Ga4CaO7 (C2/c), carbon dopant on a gallium site (CGa) (site 2 of 2), 1 in every 8 substituted by HSE06 → unit cell dimension a 13.96 Å, cell parameter along the b axis 8.911 Å, unit-cell edge length c 5.632 Å, doped-site bond distance d_avg, averaged over the 4 nearest neighbours 1.700 Å, ΔV/V (per-atom volumes) 0.852 %
NiCo4Fe3B4 (Amm2), copper dopant on a cobalt site (CuCo) (next to 4 B, 2 Co and 9 Fe), 1 in every 12 substituted by mBEEF (remark: doubtful: it includes the strain energy of another functional's geometry) → substitutional energy 0.85 eV
Sr2AgPdNi8 (P-6m2) by MACE-MPA-0 (machine-learned potential) → bulk elastic modulus 96 GPa
H3GaNF3 (C2), zinc dopant on a gallium site (ZnGa), 1 in every 6 substituted by PET-OMat-S (machine-learned potential) → substitutional energy 1.97 eV
CrSbS3 (Pnma), (001)-oriented surface, slab thickness = 18.8 Å by HSE12 → calculated energy gap 2.02 eV [observed: bulk CrSbS3 (Pnma): band gap 0.9 eV (resistivity against temperature)]
InGaS2 (C2/c) by PBEsol → hole effective mass (harmonic mean over directions) 0.466 m_0, shear modulus (VRH average) 10.95 GPa, E_VRH 28.35 GPa, ν_VRH 0.295, speed of sound (longitudinal, polycrystalline) 2.913 km s⁻¹
beta-AuTi3, silicon dopant on a gold site (SiAu), 1 in every 8 substituted by PBEsol+DMFT → maximum long-time d-shell magnetic moment in the paramagnetic phase 0.205 μ_B, largest instantaneous d-electron local moment 1.667 μ_B
c-BN, arsenic dopant on a boron site (AsB), 1 in every 27 substituted by GFN1-xTB (tight binding) → calculated ε(lowest unoccupied) − ε(highest occupied) 2.562 eV
Cd3ZnS2Se2 (Cmm2), Sb substituting for Se, 1 in 8 by optPBE-vdW → total spin magnetic moment of the cell 0.986 μ_B, highest spin moment of any atom 0.216 μ_B
Co8Fe4Si3Ge (Pm-3m) by OFR2 (remark: doubtful: it includes the strain energy of another functional's geometry) → mixing energy relative to Co2FeSi and Co2FeGe in the Fm-3m structure 1.797 meV/atom
Nb2CoAl3, (10-10) film, about 13 Å thick (on the ordered crystal's own axes), with Ru for the outermost Al by PBEsol → electronic DOS in a window of about ±0.2 eV centered on the Fermi energy 0.954 states/eV per atom
SnZnMgO4 (Cm), sulfur dopant on an oxygen site (SO) (site 5 of 6), 1 in every 16 substituted by HSE06 → calculated ε(lowest unoccupied) − ε(highest occupied) 1.287 eV
Mo2As3P (P1) by PET-OMat-S (machine-learned potential) → shear modulus (VRH average) 91.13 GPa, E_VRH 225.3 GPa, maximum zone-centre vibrational frequency of the computational cell 376.8 cm^-1, mixing energy relative to MoP2 and MoAs2 in the Cmc21 structure 16.75 meV/atom, ν_VRH 0.236, speed of sound (longitudinal, polycrystalline) 5.949 km s⁻¹
Sn4ZnNi2 (C2/m) by HISS → calculated energy gap 0.00 eV
ZnPdSr6 (P-31c), cobalt dopant on a palladium site (CoPd), 1 in every 4 substituted by HSE06 → electronic DOS in a window of about ±0.4 eV centered on the Fermi energy 0.750 states/eV per atom
Mo2C (R-3m), (11-20)-oriented surface, slab thickness = 5.9 Å by PBEsol → electronic DOS in a window of about ±0.2 eV centered on the Fermi energy 0.883 states/eV per atom
Sc3SeS2 (Immm) by PBEsol → ΘD (elastic) 450.4 K
chalcopyrite ZnSiAs2 (I-42d), In substituting for Zn, 1 in 8 by r2SCAN → substitutional energy 1.38 eV
Ga2V3 (P4/mbm), (100)-oriented surface, slab thickness = 9.8 Å by HISS → electronic DOS in a window of about ±0.2 eV centered on the Fermi energy 0.499 states/eV per atom
AlGa2InP4 (P3m1), (11-20)-oriented surface, slab thickness = 5.9 Å by HISS → calculated energy gap 2.09 eV
PtSi2 (Pnnm), iridium dopant on a platinum site (IrPt), 1 in every 8 substituted by PBEsol → substitutional energy 0.08 eV
IrTi3O (I4/mcm), iron dopant on an iridium site (FeIr), 1 in every 8 substituted by PBEsol+U → electronic DOS in a window of about ±0.4 eV centered on the Fermi energy 0.652 states/eV per atom
Cr4MgS8 (R-3m), iron dopant on a chromium site (FeCr) (site 2 of 2), 1 in every 8 substituted by r2SCAN → electronic DOS in a window of about ±0.4 eV centered on the Fermi energy 0.426 states/eV per atom, spin polarisation of the electronic states near the Fermi level 62.47 %, total spin magnetic moment of the cell 20.11 μ_B, highest spin moment of any atom 2.808 μ_B
SnLiS2 (R-3m), (10-10)-oriented surface, slab thickness = 5.4 Å by HSE06 → electronic DOS in a window of about ±0.2 eV centered on the Fermi energy 0.091 states/eV per atom